Crystal  Space group  System  Theory  Remark  Result  lab value
Ge3Sn3N8  Pm  -  PET-OMat-S+D3(BJ) (machine-learned potential)  -  formation energy 0.06 eV/atom  -
WHf4Si5  R-3m  -  GGA-PBEsol  doubtful  density of states within about 0.2 eV of the Fermi level 0.296 states/eV per atom  -
Ni (nickel)  -  -  r²SCAN  -  net magnetic moment 0.74 μB/atom  saturation moment per atom 0.6 μB (bulk value)
Pb2HgS3  P-3m1  -  DFT-LDA  doubtful: the gap is so narrow that the bands may be crossed or inverted  calculated smallest direct gap 0.449 eV  -
KSrZrNbO6  P4/nmm  +1.5% biaxial strain in the (001) plane  r²SCAN  doubtful  mean electron effective mass 0.48 m_e  -
Zn3Pt4Ge3  P2/m  -  PET-OMAD-S (machine-learned potential)  -  lowest optical phonon at the zone centre (negative if imaginary) 63.63 cm⁻¹  -
BiSc2InN4  P4/mmm  -1% biaxial strain in the (001) plane  GGA-PBEsol  -  density of states within about 0.2 eV of the Fermi level 0.140 states/eV per atom; energy relative to the unstrained cell 3.334 meV/atom; mean in-plane stress, positive in tension -3.861 GPa  -
ordered Cd0.5Hg0.5Se  P3m1  under biaxial strain of -4.5% in the (11-20) plane  Stillinger-Weber (force field)  without LO-TO splitting  highest zone-center phonon frequency 261 cm-1  -
WPb2O5  C2/m  -  LAK  -  mean electron effective mass 1.09 m_e  -
cubic germanium(II) selenide  -  -  CHGNet 0.3.0 (machine-learned potential)  -  longitudinal speed of sound in a polycrystal 3.376 km/s; transverse speed of sound in a polycrystal 1.628 km/s; elastic Debye temperature 192.4 K  -
SnVTi2Se8  P-3m1  under biaxial strain of -3.6% in the (0001) plane  PBE+D3(BJ)  -  density of states within about 0.4 eV of the Fermi level 0.412 states/eV per atom; spin polarisation near the Fermi level 17.15 %; largest spin moment on one atom 0.955 μB; energy relative to the unstrained cell 23.72 meV/atom; mean in-plane stress, positive in tension -4.734 GPa  -
Si4GeC3  P-43m  ε_[111] = -1%, uniaxial  r²SCAN  doubtful  density of states within about 0.2 eV of the Fermi level 0.086 states/eV per atom  -
NaLiS2  P63/mmc  -  GGA-PBE  -  hole mass (harmonic mean over directions) 0.749 m_e  -
bcc elemental bismuth  -  -  GGA-PBEsol  -  volume 30.0 Å³/atom  Bi (R-3m): volume 35.38 Å³/atom (diffraction)
ordered GaP0.75As0.25  Amm2  -  GGA-PBEsol  -  formation energy -0.38 eV/atom  -
CdMn2O4 (cadmium manganite)  Fddd  -  MACE-MPA-0 (machine-learned potential)  doubtful  shear modulus (Hill average) 41.54 GPa; Young's modulus (Hill average) 111.5 GPa; Poisson's ratio (Hill average) 0.343; longitudinal speed of sound in a polycrystal 5.678 km/s; transverse speed of sound in a polycrystal 2.779 km/s; elastic Debye temperature 399.1 K  -